Calculated properties

Crystal  Symmetry  System  Theory  Remark  Result  observed
HfP2O6F2  P-3m1  sheet, 3 layers  rVV10  -  valence band maximum below the vacuum level 8.10 eV  -
WRu3Si2  #123  neutral N interstitial defect, 24-site supercell, all Δμ = 0 relative to the elemental phases  HSE06  doubtful: it includes the strain energy of another functional's geometry  formation energy -0.48 eV  -
LaCu2F6  C2/m  (110) surface, 3.7 Å film  r2SCAN  -  surface energy γ 0.34 J m-2  -
Li2BaAsP  #42  -  HSE06  -  volume 20.8 Å³ per atom  -
(110)-oriented RhNi4 surface  #87  thickness t = 11.9 Å  r2SCAN  -  average nearest-neighbor distance ⟨d_NN⟩ 2.452 angstrom; z_max − z_min of the slab's atomic positions 10.92 angstrom; smallest interatomic separation 2.423 angstrom  -
OsTlO3  #148  -  HSE06  doubtful: the cells may be in different spin or electronic states, so their differences needn't come from the stated change  calculated highest occupied to lowest unoccupied eigenvalue gap 0.274 eV  -
orthorhombic PbZrO3  -  -  HSE06  -  calculated largest gap near E_F 3.919 eV; calculated highest occupied to lowest unoccupied eigenvalue gap 3.919 eV  -
Co5Ni3Ag2  #156  -  r2SCAN  -  average DOS within approximately ±0.4 eV of the Fermi level 0.749 states/eV per atom; degree of spin polarisation around E_F -63.42 %; maximum atom-resolved spin moment 1.956 Bohr magnetons  -
Pt8Au  I4/mmm  neutral O interstitial, 27-atom cell  PBEsol  -  average DOS within approximately ±0.4 eV of the Fermi level 1.319 states/eV per atom  -
HfNbWC3  P3m1  -  r2SCAN+D3(BJ)-ATM  -  average DOS within approximately ±0.4 eV of the Fermi level 0.330 states/eV per atom  -
IrRhNi2  P4mm  Cu substituting for Ni (next to 4 Ir and 8 Ni), 1 in 16  LDA  -  average DOS within approximately ±0.4 eV of the Fermi level 1.552 states/eV per atom; M_tot per cell 0.010 Bohr magnetons; maximum atom-resolved spin moment 0.001 Bohr magnetons  -
(100)-oriented NiAlNO surface  #129  thickness t = 3.5 Å  PBEsol  -  average nearest-neighbor distance ⟨d_NN⟩ 1.840 angstrom; z_max − z_min of the slab's atomic positions 1.949 angstrom; smallest interatomic separation 1.828 angstrom  -
(11-20)-oriented MgSnCoF6 surface  #149  thickness t = 5.3 Å  CHGNet 0.3.0 (machine-learned potential)  -  surface energy γ 0.25 J m-2  -
(110)-oriented full-Heusler TiFe2Si surface  -  thickness t = 8.0 Å  HSE06  -  calculated E_gap 0.00 eV  TiFe2Si (full Heusler L2_1, Fm-3m): band gap = 0.4 eV (film, 300 K, optical absorption)
CaLa2Cu2O6  #139  -  MACE-MPA-0 (machine-learned potential)  -  Voigt–Reuss–Hill shear modulus 51.76 GPa; Hill-averaged Young's modulus 137.6 GPa; stiffness matrix element C11 250.5 GPa; stiffness matrix element C12 76.20 GPa; stiffness matrix element C13 86.55 GPa; stiffness matrix element C33 212.8 GPa  -
(100)-oriented Nb2PdSi2 surface  #127  thickness t = 12.8 Å  rev-vdW-DF2  -  E_vac − E_F 3.97 eV  -